[OFR2] TiVGe [Pnma], (001) surface, 16.0 Å film: density of states within about 0.2 eV of the Fermi energy = 0.790 states/eV per atom
[DFT (PBEsol)] AgSn2Bi [Cmcm], (001) surface, 8.5 Å film: density of states within about 0.2 eV of the Fermi energy = 0.556 states/eV per atom
[rev-vdW-DF2] SrCa8Pd6 [R-3], (11-20) surface, 8.6 Å film: density of states within about 0.2 eV of the Fermi energy = 0.321 states/eV per atom
[rev-vdW-DF2] FePbO3 [#148]: density of states within about 0.2 eV of the Fermi energy = 0.628 states/eV per atom, spin polarization near the Fermi level = -100 %, largest local spin magnetic moment μ_spin = 1.626 μB; vs experimental value: FePbO3 (charge-ordered orthorhombic perovskite superstructure, Cmcm): ordered moment = 3.8 μB (for Fe, 2 K, neutron powder diffraction)
[vdW-DF] Hf6Sb2As(10-10) [#189], 6.5 Å film: density of states within about 0.2 eV of the Fermi energy = 0.864 states/eV per atom
[BEEF-vdW] Mg2Pt4Pd2B, (101)-oriented film, about 9 Å thick ({111} on the underlying cubic axes), with Cd for the outermost Mg (remark: doubtful): density of states within about 0.2 eV of the Fermi energy = 0.499 states/eV per atom
[rev-vdW-DF2] Ba2SrIn [I-4], (110) surface, 10.0 Å film: density of states within about 0.2 eV of the Fermi energy = 1.343 states/eV per atom
[r2SCAN+D3(BJ)] TiSe2 [#166], two-dimensional crystal, 2 layers: density of states within about 0.2 eV of the Fermi energy = 0.238 states/eV per atom
[DFT-LDA] VNi3 [#59]: density of states within about 0.2 eV of the Fermi energy = 0.842 states/eV per atom
[r2SCAN meta-GGA] NiAgBi2(10-10) [#164], 11.1 Å film: density of states within about 0.2 eV of the Fermi energy = 0.457 states/eV per atom
[vdW-DF-cx] TiAl5 [#12]: density of states within about 0.2 eV of the Fermi energy = 0.694 states/eV per atom
[PBEsol+D3(BJ)] InAu3Sn [#59]: density of states within about 0.2 eV of the Fermi energy = 0.404 states/eV per atom
[r2SCAN+SOC] MgZrSb2(10-10) [#164], 10.6 Å film: density of states within about 0.2 eV of the Fermi energy = 0.315 states/eV per atom
[r2SCAN+SOC] Zr2AuAl2(100) [#127], 19.7 Å film: density of states within about 0.2 eV of the Fermi energy = 0.427 states/eV per atom
[BEEF-vdW] D019 TiCo3(0001) [#194], 8.2 Å film (remark: doubtful): density of states within about 0.2 eV of the Fermi energy = 1.026 states/eV per atom, spin polarization near the Fermi level = -56.79 %, largest local spin magnetic moment μ_spin = 1.343 μB
[r2SCAN meta-GGA] Au2Zn3(10-10) [#164], 11.1 Å film: density of states within about 0.2 eV of the Fermi energy = 0.287 states/eV per atom
[HLE17] Sr4Ca3 [I4/mmm]: density of states within about 0.2 eV of the Fermi energy = 1.578 states/eV per atom
[r2SCAN+rVV10] MnCo4(110) [#87], 7.7 Å film: density of states within about 0.2 eV of the Fermi energy = 0.750 states/eV per atom, spin polarization near the Fermi level = -59.02 %, largest local spin magnetic moment μ_spin = 3.550 μB
[DFT (PBEsol)] Ti2VGe2 [P4/mbm]: density of states within about 0.2 eV of the Fermi energy = 0.573 states/eV per atom, shear modulus (VRH average) = 96.67 GPa, Young's modulus (Voigt–Reuss–Hill average) = 240.5 GPa, C11 = 276.8 GPa, C12 = 118.0 GPa, C13 = 105.0 GPa
[HSE06 hybrid DFT] Ag6ZnGa5(010) [#12], 4.4 Å film (remark: doubtful): density of states within about 0.2 eV of the Fermi energy = 0.499 states/eV per atom
[DFT (PBEsol)] PtPd5 [#12]: density of states within about 0.2 eV of the Fermi energy = 2.084 states/eV per atom, shear modulus (VRH average) = 59.19 GPa, Young's modulus (Voigt–Reuss–Hill average) = 162.9 GPa, Poisson's ratio (Voigt–Reuss–Hill average) = 0.376, longitudinal wave velocity of the polycrystalline aggregate = 4.653 km/s, vt (polycrystal) = 2.073 km/s
[HSE06 hybrid DFT] Ba6O5F [C2/m], (010) surface, 5.8 Å film: density of states within about 0.2 eV of the Fermi energy = 0.288 states/eV per atom
[DFT (PBEsol)] Sr4Sn2Bi5(001) [#10], 9.9 Å film: density of states within about 0.2 eV of the Fermi energy = 0.608 states/eV per atom
[rVV10] NbMo2SSe5 [#8], two-dimensional crystal, 1 layer: density of states within about 0.2 eV of the Fermi energy = 0.453 states/eV per atom